Computed values

NbZr2TiN2 (Amm2) by MS0 => density of states within about 0.2 eV of the Fermi energy 0.445 states/eV per atom
tetragonal Rh2FeAl (#123) by r2SCAN meta-GGA (remark: without LO-TO splitting) => ω_max(Γ) 315 cm⁻¹
tetragonal ordered Ge0.125Si0.875 (#115) by DFT (PBEsol) => calculated Eg^dir 0.552 eV
Ga3ScO6 (R-3) by r2SCAN+D3(BJ)-ATM => mean atomic volume 10 Å³ per atom
monoclinic ordered Zn0.5Cd0.5S0.5Se0.5 (#8), ε_biax = -0.5% in the (001) plane by r2SCAN meta-GGA (remark: without LO-TO splitting) => ω_max(Γ) 299 cm⁻¹
CaMgSi (P4/nmm) by SCAN => mean atomic volume 23 Å³ per atom; vs measured: CaMgSi (Pnma): volume = 22.68 Å³/atom (100 K, diffraction)
Ca2CoPt3 (R-3m) by DFT (PBEsol) (remark: not the ground state) => mean atomic volume 17 Å³ per atom
TaCoSi (F-43m) by HSE06 hybrid DFT => mean atomic volume 14 Å³ per atom
monoclinic YTl2BiSeS3 (#6) by r2SCAN meta-GGA => density ρ 6.643 g/cm³, average nearest-neighbor distance ⟨dNN⟩ 2.895 Å, a 7.136 Å, unit-cell edge length b 4.106 Å, c 7.882 Å, lattice parameter β (conventional cell) 107.3 deg
3R-CuAlO2 by HISS => calculated band gap 4.4 eV
orthorhombic MgRuIn (#47) by PET-OMat-S (machine-learned potential) => lowest zone-center optical phonon frequency (negative if imaginary) 115.9 cm⁻¹
tetragonal YRu2P2 (#139) by r2SCAN meta-GGA => formation energy from the elements -1.1 eV atom⁻¹
tetragonal CaSnS2 (#123), under biaxial strain of +3% in the (001) plane, other dimensions fixed by BEEF-vdW => calculated band gap 0.2 eV
tetragonal V3Al (#123) by r2SCAN meta-GGA => density of states within about 0.2 eV of the Fermi energy 0.700 states/eV per atom, avg. Fermi velocity vF 3.012 10⁵ m/s, direction-averaged Drude plasma frequency 3.707 eV, ωp (basal plane) 4.176 eV, ħω_p,c 2.517 eV, direction-averaged ρλ 12.44 10⁻¹⁶ Ω m²
BaPt2Ga2 (I4/mmm) by revTPSS (remark: doubtful: it includes the strain energy of another functional's geometry) => formation energy from the elements -0.7 eV atom⁻¹
monoclinic GaCl2I (#12), at a pressure of 3 GPa by HSE06+D3 => lowest zone-center optical phonon frequency (negative if imaginary) 27.93 cm⁻¹